When ordered Ba2CaSn0.5Ge0.5Te4 (C2/m) (+3% shear strain between [001] and [010]) is calculated with r²SCAN, the average electron effective mass is 0.42 m_e.
We ran rVV10 on VMnSe5 (P21/m) and found that its formation enthalpy is -0.43 eV atom⁻¹.
We ran GAM on TaCoSi (Pnma) and found that its average volume per atom is 12.9 A^3/atom.
When Fe5Si (P-62m) is calculated with MVS, the density of electronic states g(E) within roughly 0.2 eV on either side of the Fermi level is 0.855 states/eV per atom, the spin polarization around the Fermi energy is -64.80 % and the highest spin magnetic moment among all atomic sites is 2.529 Bohr magnetons.
We ran r2SCAN+D3(BJ) on ordered Ta2Se0.25S0.75 (I4mm) (at 12 GPa) and found that its density of electronic states g(E) within roughly 0.4 eV on either side of the Fermi level is 0.437 states/eV per atom.
We ran HSE on ordered Sr0.5Ca0.5CuAl3 (Amm2) and found that its average volume per atom is 19.8 A^3/atom.
When MgLa3Ce3Sn (P-4m2) (+2% biaxial strain in the (110) plane) is calculated with GGA-PBEsol, the lattice parameter a is 4.888 Å, the c-axis lattice parameter is 9.778 Å, the mass per unit volume is 6.969 g/cm3, the average nearest-neighbor distance ⟨dNN⟩ is 3.404 Å, the minimum distance from Ce to its nearest neighbors is 3.404 Å and the distance from cerium to the furthest atom in its first coordination sphere is 3.509 Å.
We ran HSEsol on Sb4MnSe8 (R-3m) and found that its net spin moment is 0.32 μB per atom.
When B27 FeB is calculated with HSE (remark: doubtful), the average volume per atom is 8.9 A^3/atom. Experimentally, it has a volume of 8.23 Å³/atom (300 K, diffraction).
We ran AM05 on KScRu2O6 (P4/mmm) (at 12 GPa) and found that its average volume per atom is 10.7 A^3/atom.
We ran GGA-PBEsol on Ag2CuPbSe4 (I-4) and found that its density of electronic states g(E) within roughly 0.2 eV on either side of the Fermi level is 0.518 states/eV per atom.
We ran r²SCAN on La5As4Bi (R-3m) and found that its average volume per atom is 31.0 A^3/atom.
When Mn7Fe2O6 (C2/m) is calculated with PET-OMat-S (machine-learned potential) (remark: doubtful: it relaxed to a cell whose proportions differ from the given one's by over 8%), the average volume per atom is 14.6 A^3/atom.
We ran r²SCAN on Mg3CdZn2Se6 (Cm) (on the lattice of Mg3CdZn2S6) and found that its calculated electronic band gap is 2.85 eV.
We ran revTPSS on Zr2Ti3Si4 (P2_1/c) (remark: doubtful: it includes the strain energy of another functional's geometry) and found that its formation enthalpy is -1.04 eV atom⁻¹.
When Cd5HgS3Te3 (Cm) is calculated with mTASK, the average electron effective mass is 0.15 m_e.
We ran HSE on Bi3O4Cl (P4/mmm) (on the lattice of Bi3O4Br) and found that its calculated smallest direct gap is 2.683 eV.
When ordered Mg0.4Cd0.4Zn0.2Se (Imm2) is calculated with B3LYP, the calculated electronic band gap is 2.74 eV.
We ran GGA-PBEsol on TaMoCN (R-3m) and found that its average volume per atom is 10.6 A^3/atom.
When PtAg5 (P-62m) is calculated with r²SCAN, the formation enthalpy is -0.01 eV atom⁻¹.
When NaTaO3 (Cmmm) is calculated with AM05, the average electron effective mass is 0.47 m_e.
When TiNb3C4 (Pmm2) is calculated with GGA-PBEsol, the average volume per atom is 11.6 A^3/atom.
When MgAl2S4 (R-3m) is calculated with PET-OMat-S+D3(BJ) (machine-learned potential), the elastic modulus C44 is 15.20 GPa and the νH is 0.269.
When Te (Pm-3m) (at 1.5 GPa) is calculated with rSCAN, the density of electronic states g(E) within roughly 0.2 eV on either side of the Fermi level is 0.522 states/eV per atom and the ⟨vF⟩ is 16.65 10⁵ m/s.